DFT results

rev-vdW-DF2 gives NpOBr in P4/nmm a volume of 19.4 A^3/atom.
DFT-PBEsol predicts that CsThS$_{2}$F in P2$_{1}$/m, #11 has a volume of 30.7 A^3/atom.
MACE-MPA-0 (machine-learned potential) predicts that BeZnSeTe in P3m1, #156 has a volume of 23.3 A^3/atom.
DFT-HSE06 predicts that NbTa$_{8}$ in I4/mmm, #139 has a volume of 18.1 A^3/atom.
DFT-r2SCAN gives Nb$_{2}$WSi$_{3}$Ge$_{3}$ in C2, #5 a volume of 14.9 A^3/atom.
r2SCAN+SOC predicts that HfZr$_{2}$N in Immm, #71 has a volume of 18.1 A^3/atom.
DFT-PBEsol gives Sr$_{4}$Au$_{2}$N in I4/mmm, #139 a volume of 28.5 A^3/atom.
DFT-r2SCAN predicts that CaMg$_{2}$AsP in Cmmm, #65 has a volume of 22.3 A^3/atom.
DFT-PBEsol predicts that ZrIr$_{5}$ in P2/m, #10 has a volume of 14.9 A^3/atom.
PET-MAD-S 1.6+D3(BJ) (machine-learned potential) gives β2-Na2ThF6 a volume of 12.8 A^3/atom.
DFT-HSE06 predicts that CuGeNO in Pmc2$_{1}$, #26 has a volume of 13.5 A^3/atom.
DFT-PBEsol predicts that Hf6Rh8NiPt in I4/mmm has a volume of 15.8 A^3/atom.
DFT-r2SCAN predicts that LaScO$_{3}$ in P$\bar{6}$m2, #187 has a volume of 18.6 A^3/atom. Experiment gives LaScO3 (Pnma) a volume of 13.31 Å³/atom (diffraction).
DFT-HSE06 predicts that LiVSi2O6 in C2/c has a volume of 10.5 A^3/atom. As measured, LiVSi2O6 (C2/c) has a volume of 10.33 Å³/atom (diffraction).
DFT-PBEsol predicts that Co3Tl2O8 in C2/m has a volume of 11.0 A^3/atom.
r2SCAN+D3(BJ)-ATM predicts that Cs$_{4}$RhO$_{4}$ in C2/m, #12 has a volume of 24.1 A^3/atom.
DFT-PBEsol gives Rb$_{2}$Li$_{2}$ZnCdSe$_{4}$ in C222, #21 a volume of 24.9 A^3/atom.
DFT-r2SCAN gives Ti$_{4}$CoIr$_{3}$Ge$_{4}$ in Pm, #6 a volume of 14.8 A^3/atom.
MACE-MPA-0 (machine-learned potential) gives CoNiInSb in P2$_{1}$, #4 a volume of 16.2 A^3/atom.
DFT-PBEsol gives Mg$_{3}$TiCo$_{4}$ in P4/mmm, #123 a volume of 12.9 A^3/atom.
SevenNet-l3i5 (machine-learned potential) predicts that CaNi$_{4}$Ge$_{6}$ in I$\bar{4}$2m, #121 has a volume of 16.0 A^3/atom.
DFT-PBEsol predicts that Ru$_{2}$Ir in P$\bar{3}$m1, #164 has a volume of 13.6 A^3/atom.
MACE-MPA-0 (machine-learned potential) gives Hf$_{5}$Pd$_{3}$ in P4/mmm, #123 a volume of 19.2 A^3/atom.
DFT-r2SCAN predicts that TaNiP in Pnma, #62 has a volume of 12.7 A^3/atom.